Simulation summary

- TiSi3O8 (R-3m), R3m order with 12% unlike pairs: SevenNet-0+D3(BJ) (machine-learned potential) mean atomic volume 18.7 Å3/atom
- SnTiS4 (No. 74), at a pressure of 2 GPa: GGA-PBEsol mean atomic volume 20.3 Å3/atom
- TiO2(B) (No. 12), under uniaxial strain of -3% in the [010] direction: GGA-PBEsol mean atomic volume 11.7 Å3/atom [experiment: unstrained TiO2 (P42/mnm): volume = 10.41 Å³/atom (diffraction)]
- LaSc2S4I (P4/mmm): GGA-PBEsol mean atomic volume 29.7 Å3/atom
- MoW2ZrN4 (No. 156), under uniaxial strain of +3% in the [11-20] direction: PET-OMAD-S (machine-learned potential) mean atomic volume 10.5 Å3/atom
- CoFeB (No. 46): MACE-MPA-0 (machine-learned potential) mean atomic volume 8.8 Å3/atom
- WP2 (No. 194): PET-OMAD-S (machine-learned potential) mean atomic volume 16.2 Å3/atom [experiment: WP2 (Cmc21): volume = 14.64 Å³/atom (diffraction)]
- Ti2Co3Si4 (No. 164): GGA-PBEsol mean atomic volume 13.6 Å3/atom
- SnZnO2 (No. 129): DFT-LDA mean atomic volume 13.6 Å3/atom
- Mg4Se3Te (Cm), +3% biaxial strain in the (001) plane: PET-MAD-S 1.6 (machine-learned potential) mean atomic volume 28.9 Å3/atom
- Cu2Sc (No. 139): PET-OMat-S (machine-learned potential) mean atomic volume 15.1 Å3/atom
- rock-salt VC (Fm-3m), at 6 GPa: MACE-MPA-0 (machine-learned potential) mean atomic volume 8.8 Å3/atom [experiment: VC (Fm-3m) at ambient pressure: volume = 9.14 Å³/atom (diffraction)]
- NaLiSiH6 (F-43m), +1% uniaxial strain along [111]: GGA-PBE mean atomic volume 9.8 Å3/atom
- In3As2Sb (No. 1), +1.5% biaxial strain parallel to (010): DFT-LDA mean atomic volume 30.2 Å3/atom
- Ti2Ni (No. 225): MACE-MPA-0 (machine-learned potential) mean atomic volume 16.2 Å3/atom [experiment: Ti2Ni (Fd-3m): volume = 15.11 Å³/atom (diffraction)]
- lonsdaleite (C) (No. 194): GGA-PBEsol mean atomic volume 5.7 Å3/atom [experiment: volume = 5.56 Å³/atom (diffraction)]
- HfO2 (P42/nmc), -3% biaxial strain in the (001) plane: GGA-PBE mean atomic volume 10.6 Å3/atom [experiment: unstrained HfO2 (P21/c): volume = 11.53 Å³/atom (diffraction)]
- ZnHgCdTe3 (No. 156): GGA-PBE mean atomic volume 34.2 Å3/atom
- TaMo3S8 (Imm2), -0.5% uniaxial strain along [001]: GFN1-xTB (tight binding) mean atomic volume 17.4 Å3/atom
- Ga6NP2As3 (P3m1): PET-OMat-S (machine-learned potential) mean atomic volume 20.8 Å3/atom
- MoWN2 (No. 12), under uniaxial strain of +0.5% in the [010] direction: MACE-MPA-0 (machine-learned potential) mean atomic volume 10.0 Å3/atom
- rock-salt GeS: GGA-PBEsol mean atomic volume 19.0 Å3/atom [experiment: GeS (Pnma): volume = 20.54 Å³/atom (diffraction)]
- TiS2 (No. 164): GFN1-xTB (tight binding) (remark: doubtful: it relaxed to a cell whose proportions differ from the given one's by over 8%) mean atomic volume 17.3 Å3/atom [experiment: volume = 18.96 Å³/atom (diffraction)]
- GaAgSeTe (No. 9), -2.4% biaxial strain parallel to (001): MACE-MPA-0 (machine-learned potential) mean atomic volume 28.3 Å3/atom
- Al2GaInSb4 (No. 8): PET-OMat-S (machine-learned potential) mean atomic volume 31.6 Å3/atom
- NbP (No. 187): revPBE mean atomic volume 16.2 Å3/atom
- MoAs (No. 109): MACE-MPA-0 (machine-learned potential) mean atomic volume 15.9 Å3/atom
- InGaSeTe (P-6m2): r²SCAN+D3(BJ) mean atomic volume 30.1 Å3/atom
- Sn3SiC4 (No. 215), P-43m-type ordering: MACE-MPA-0 (machine-learned potential) mean atomic volume 14.8 Å3/atom
- HfTi3O8 (C222), +1.5% uniaxial strain along [100]: GFN1-xTB (tight binding) mean atomic volume 10.8 Å3/atom
- Ga2AsP (No. 8): PET-OMat-S (machine-learned potential) mean atomic volume 22.3 Å3/atom
- Fe3Mn (No. 12): GGA-PBE (remark: doubtful) mean atomic volume 11.1 Å3/atom